{"compound": "S (sulfur)", "space_group": "Pm3̄m", "system": "1.5 GPa", "method": "PET-OMat-S (machine-learned potential)", "cell volume per atom [Å^3/atom]": 17.0, "experimental value": "S (Fddd) at ambient pressure: volume 26.15 Å³/atom (293 K, diffraction)"}